DFT results

We ran r²SCAN on ScTaC (space group P$\bar{3}$m1, trigonal) and found that its volume is 15.4 Å³/atom. When SrPb$_{2}$SnTe$_{4}$ (space group R$\bar{3}$m, rhombohedral) is calculated with r2SCAN+rVV10, the volume is 34.4 Å³/atom. When Sb$_{3}$O$_{3}$Se (space group R$\bar{3}$, rhombohedral) is calculated with r²SCAN, the volume is 19.9 Å³/atom. We ran r²SCAN on L12 FePd$_{3}$ (space group Pm$\bar{3}$m, cubic) and found that its volume is 14.4 Å³/atom. When K$_{2}$LiGaAs$_{2}$ (space group Cmce, orthorhombic) is calculated with r²SCAN, the volume is 24.7 Å³/atom. When it is measured, the volume is 24.63 Å³/atom (diffraction). When Ag$_{2}$HgSe$_{2}$ (space group P2$_{1}$/c, monoclinic) is calculated with r2SCAN+rVV10, the volume is 22.5 Å³/atom. When MgIn2SnAs4 (space group I-42m) is calculated with HSEsol, the volume is 27.3 Å³/atom. We ran HSE06 on ScInTe$_{3}$ (space group R3m, rhombohedral) and found that its volume is 34.1 Å³/atom. When Cd2SiO4 (space group R-3) is calculated with r²SCAN, the volume is 14.2 Å³/atom. We ran HSEsol on Sr2CdO2Cl2 (space group C2/m) and found that its volume is 21.1 Å³/atom. When Ce$_{2}$Tc (space group I4/mmm, tetragonal) is calculated with r²SCAN, the volume is 20.7 Å³/atom. We ran r²SCAN on Y$_{4}$SbTe$_{3}$ (space group Pm$\bar{3}$m, cubic) and found that its volume is 29.4 Å³/atom. We ran r2SCAN+rVV10 on ordered ZnTe$_{0.5}$Se$_{0.5}$ (space group R3m, rhombohedral) and found that its volume is 25.2 Å³/atom. When Cs$_{2}$AgNbS$_{4}$ (space group Fddd, orthorhombic) is calculated with HSEsol, the volume is 31.8 Å³/atom. When it is measured, the volume is 32.21 Å³/atom (diffraction). When CuIn$_{3}$P$_{2}$Te$_{2}$ (space group P$\bar{4}$m2, tetragonal) is calculated with r2SCANh, the volume is 27.8 Å³/atom. When Ce4ZrO10 (space group R-3m) is calculated with r2SCAN+rVV10, the volume is 12.8 Å³/atom. When SmSF (space group P4/nmm, tetragonal) is calculated with r2SCAN+rVV10, the volume is 17.1 Å³/atom. In experiments on it, the volume is 17.18 Å³/atom (diffraction). When Ti5Ir (space group Cmmm) is calculated with r2SCAN+D4, the volume is 16.1 Å³/atom. We ran r²SCAN on Ag$_{2}$ZnSnSeS$_{3}$ (space group Cm, monoclinic) and found that its volume is 23.7 Å³/atom. We ran r²SCAN on TaBSe (space group Cmcm, orthorhombic) and found that its volume is 15.3 Å³/atom. We ran r2SCAN+rVV10 on Ga$_{2}$GeSe (space group I$\bar{4}$2d, tetragonal) and found that its volume is 23.4 Å³/atom. When ZnSn$_{2}$ (space group I4/mcm, tetragonal) is calculated with r2SCAN+rVV10, the volume is 22.8 Å³/atom. When Gd$_{2}$O$_{2}$Te (space group I4/mmm, tetragonal) is calculated with r²SCAN, the volume is 19.8 Å³/atom. When Gd2O2Te (I4/mmm) is measured, the volume is 19.67 Å³/atom (diffraction). When Nb3TeI7 (space group P3m1) is calculated with r2SCAN+rVV10, the volume is 32.2 Å³/atom. When Ba$_{3}$GeO$_{5}$ (space group I4/mcm, tetragonal) is calculated with r²SCAN, the volume is 17.3 Å³/atom. When BaFeN$_{2}$ (space group Cmce, orthorhombic) is calculated with r²SCAN, the volume is 15.8 Å³/atom. We ran r²SCAN on TlLaSe$_{2}$ (space group R$\bar{3}$m, rhombohedral) and found that its volume is 32.4 Å³/atom. When In$_{2}$TiO$_{5}$ (space group Pnma, orthorhombic) is calculated with HSE06, the volume is 11.8 Å³/atom. We ran r²SCAN on MnZn$_{2}$Ga (space group P4/mmm, tetragonal) and found that its volume is 14.0 Å³/atom. When CuGeAsS (space group Pmn2$_{1}$, orthorhombic) is calculated with HSE06, the volume is 20.4 Å³/atom. We ran r²SCAN on AgGa$_{2}$AsSe$_{2}$ (space group I$\bar{4}$m2, tetragonal) and found that its volume is 24.2 Å³/atom. When MgSb$_{2}$Te$_{4}$ (space group R$\bar{3}$m, rhombohedral) is calculated with HSE06, the volume is 32.2 Å³/atom.